Simulation summary

| formula | space group | system | method | remark | result | expt. |
|---|---|---|---|---|---|---|
| CaCoPtSi2 | I-4m2 | - | r²SCAN | - | density 7.168 g/cm³; mean distance to the nearest neighbour 2.520 Å; lattice constant a 4.053 Å; lattice constant c 9.879 Å; mean distance from the Pt site to its 4 nearest neighbours 2.369 Å | - |
| cubic Al3 Np1 | Pm-3m, No. 221 | - | GGA-PBEsol | - | density 7.100 g/cm³; mean distance to the nearest neighbour 2.974 Å; lattice constant a 4.205 Å; mean distance from the Al site to its 12 nearest neighbours 2.974 Å | density = 6.817 g/cm³ (X-ray density), a = 4.262 Å (X-ray diffraction) |
| Sr2PtCoSi2 | P-4m2 | - | GGA-PBEsol | - | density 5.943 g/cm³; mean distance to the nearest neighbour 2.616 Å; lattice constant a 3.927 Å; lattice constant c 8.795 Å; mean distance from the Pt site to its 4 nearest neighbours 2.362 Å | - |
| monoclinic S1 Se3 Sn1 Te2 Zr2 | Cm, No. 8 | - | r²SCAN+D3(BJ) | - | density 5.452 g/cm³; mean distance to the nearest neighbour 2.685 Å; lattice constant a 14.49 Å; lattice constant b 3.823 Å; lattice constant c 9.491 Å; β of the conventional cell 107.0 ° | - |
| tetragonal In1 N1 Nd2 O3 | I4mm, No. 107 | - | GGA-PBEsol | - | density 7.576 g/cm³; mean distance to the nearest neighbour 2.120 Å; lattice constant a 3.758 Å; lattice constant c 14.44 Å; mean distance from the In site to its 6 nearest neighbours 2.260 Å | - |
| Hf2FeZn | P4/mmm | - | GGA-PBEsol | - | density 12.29 g/cm³; mean distance to the nearest neighbour 2.728 Å; lattice constant a 3.154 Å; lattice constant c 6.491 Å; mean distance from the Zn site to its 12 nearest neighbours 2.933 Å | - |
| Hf2InO | P63/mmc | - | r²SCAN | - | density 12.26 g/cm³; mean distance to the nearest neighbour 2.501 Å; lattice constant a 3.105 Å; lattice constant c 15.83 Å; mean distance from the O site to its 6 nearest neighbours 2.309 Å | - |
| orthorhombic Ag1 Sn4 | Ccce, No. 68 | - | GGA-PBEsol | - | density 7.755 g/cm³; mean distance to the nearest neighbour 2.860 Å; lattice constant a 6.517 Å; lattice constant b 11.63 Å; lattice constant c 6.582 Å; mean distance from the Ag site to its 8 nearest neighbours 2.880 Å | - |
| hexagonal C3 In5 N1 | P6<sub>3</sub>mc, No. 186 | - | r²SCAN | - | density 6.871 g/cm³; mean distance to the nearest neighbour 2.197 Å; lattice constant a 3.707 Å; lattice constant c 25.34 Å | - |
| cubic Ca1 O8 Pb1 Y4 | F-43m, No. 216 | - | HSE | - | density 5.334 g/cm³; mean distance to the nearest neighbour 2.289 Å; lattice constant a 9.691 Å; mean distance from the Pb site to its 4 nearest neighbours 2.396 Å | - |
| tetragonal As4 Ge1 V1 Zn2 | I-42m, No. 121 | - | r²SCAN | not the ground state | density 5.124 g/cm³; mean distance to the nearest neighbour 2.429 Å; lattice constant a 5.684 Å; lattice constant c 11.11 Å; mean distance from the V site to its 4 nearest neighbours 2.415 Å | - |
| monoclinic ordered Zn<sub>0.8</sub>Hg<sub>0.2</sub>S<sub>0.4</sub>Te<sub>0.6</sub> | Cm, No. 8 | - | HSE | - | density 5.760 g/cm³; mean distance to the nearest neighbour 2.470 Å; lattice constant a 21.77 Å; lattice constant b 4.216 Å; lattice constant c 5.930 Å; β of the conventional cell 105.7 ° | - |
| monoclinic C<sub>8</sub>H<sub>32</sub>B<sub>6</sub>CrO<sub>2</sub> | P2<sub>1</sub>/c, No. 14 | pressure: 4.5 GPa | r²SCAN+rVV10 | not the ground state; doubtful: the run may have ended in a false, metastable or unconverged electronic or spin state | density 1.423 g/cm³; shortest distance from Cr to its first shell of neighbours 1.725 Å | - |
| monoclinic K1 O6 Pb1 Zr2 | C2/c, No. 15 | - | r²SCAN | - | density 4.912 g/cm³; mean distance to the nearest neighbour 2.104 Å; lattice constant a 12.32 Å; lattice constant b 9.775 Å; lattice constant c 6.125 Å; β of the conventional cell 105.9 ° | - |
| tetragonal Bi1 O4 Sb1 | I4<sub>1</sub>/amd, No. 141 | - | r²SCAN | - | density 6.889 g/cm³; mean distance to the nearest neighbour 1.968 Å; lattice constant a 7.438 Å; lattice constant c 6.879 Å; mean distance from the Sb site to its 4 nearest neighbours 1.886 Å | - |
| orthorhombic Cd1 Cs1 Mg3 P3 | Pmm2, No. 25 | - | r²SCAN | - | density 3.360 g/cm³; mean distance to the nearest neighbour 2.727 Å; lattice constant a 4.366 Å; lattice constant b 4.389 Å; lattice constant c 10.60 Å; mean distance from the P site to its first shell of neighbours 2.639 Å | - |
| monoclinic Se1 Te1 Zr1 | P2/m, No. 10 | - | r²SCAN+D3(BJ) | - | density 5.806 g/cm³; mean distance to the nearest neighbour 2.763 Å | - |
| monoclinic Ag3 Cu8 | C2/m, No. 12 | - | r²SCAN | - | density 9.575 g/cm³; mean distance to the nearest neighbour 2.611 Å; lattice constant a 8.453 Å; lattice constant b 3.673 Å; lattice constant c 9.661 Å; β of the conventional cell 105.8 ° | - |
| HfRu2TiN2 | Pm | - | r²SCAN | - | density 10.18 g/cm³; mean distance to the nearest neighbour 2.077 Å; lattice constant a 4.877 Å; lattice constant b 3.071 Å; lattice constant c 4.980 Å; β of the conventional cell 93.00 ° | - |
| tetragonal Ba1 Fe1 Mn1 P2 | I-4m2, No. 119 | - | GGA-PBEsol | - | density 5.900 g/cm³; mean distance to the nearest neighbour 2.420 Å; lattice constant a 3.786 Å; lattice constant c 12.18 Å; mean distance from the Mn site to its 4 nearest neighbours 2.201 Å | - |
| Ba2MgN2 | I4/mmm | - | r²SCAN | - | density 4.577 g/cm³; mean distance to the nearest neighbour 2.259 Å; lattice constant a 4.133 Å; lattice constant c 13.89 Å; mean distance from the Mg site to its 2 nearest neighbours 1.956 Å | - |
| Ga4Se3S | Cm | Cm order with 50% unlike pairs | HSE06+D3 | - | density 4.690 g/cm³; mean distance to the nearest neighbour 2.395 Å; lattice constant a 12.87 Å; lattice constant b 7.433 Å; lattice constant c 8.388 Å; β of the conventional cell 104.8 ° | - |
| MnCoAl | I4mm | - | GGA-PBEsol | - | density 6.725 g/cm³; mean distance to the nearest neighbour 2.421 Å; lattice constant a 2.799 Å; lattice constant c 8.880 Å; mean distance from the Al site to its 14 nearest neighbours 2.649 Å | - |
| orthorhombic Fe8 Ni1 Pt1 | Cmmm, No. 65 | - | GGA-PBEsol | - | density 10.17 g/cm³; mean distance to the nearest neighbour 2.416 Å; lattice constant a 4.012 Å; lattice constant b 19.89 Å; lattice constant c 2.867 Å; mean distance from the Ni site to its 8 nearest neighbours 2.475 Å | - |
| orthorhombic Cu2 Fe1 | Fmmm, No. 69 | - | GGA-PBEsol | not the ground state | density 9.014 g/cm³; mean distance to the nearest neighbour 2.475 Å; lattice constant a 3.483 Å; lattice constant b 3.519 Å; lattice constant c 11.00 Å; mean distance from the Cu site to its 12 nearest neighbours 2.517 Å | - |
| hexagonal Ga2 N6 Na3 Tl3 | P-6, No. 174 | - | r²SCAN | - | density 6.874 g/cm³; mean distance to the nearest neighbour 2.058 Å; lattice constant a 7.336 Å; lattice constant c 4.694 Å; mean distance from the Tl site to its 4 nearest neighbours 2.348 Å | - |
| TaMoSi3C5 | P3m1 | - | r²SCAN | - | density 6.035 g/cm³; mean distance to the nearest neighbour 1.941 Å; lattice constant a 3.146 Å; lattice constant c 13.52 Å; mean distance from the Mo site to its 4 nearest neighbours 2.054 Å | - |
| tetragonal As1 Fe1 Pd1 Pt4 | P4/mmm, No. 123 | - | GGA-PBEsol | - | density 15.81 g/cm³; mean distance to the nearest neighbour 2.581 Å; lattice constant a 3.915 Å; lattice constant c 6.972 Å; mean distance from the As site to its 8 nearest neighbours 2.525 Å | - |
| Ni3In2Bi | P6/mmm | P6/mmm order with 67% unlike pairs | r²SCAN | - | density 9.619 g/cm³; mean distance to the nearest neighbour 2.657 Å | - |
| tetragonal Fe1 Mn4 Pt4 | I4/mmm, No. 139 | - | GGA-PBEsol | doubtful | density 15.29 g/cm³; mean distance to the nearest neighbour 2.472 Å; lattice constant a 7.814 Å; lattice constant c 3.757 Å; mean distance from the Mn site to its 12 nearest neighbours 2.605 Å | - |
| FePdMn2N | P4/mmm | - | GGA-PBEsol | - | density 8.498 g/cm³; mean distance to the nearest neighbour 2.061 Å; lattice constant a 3.859 Å; lattice constant c 3.755 Å; mean distance from the Mn site to its 2 nearest neighbours 1.929 Å | - |
| Ca3CdO4 | Pmmm | - | r²SCAN | - | density 4.501 g/cm³; mean distance to the nearest neighbour 2.382 Å; lattice constant a 3.392 Å; lattice constant b 4.789 Å; lattice constant c 6.737 Å; mean distance from the Ca site to its 6 nearest neighbours 2.390 Å | - |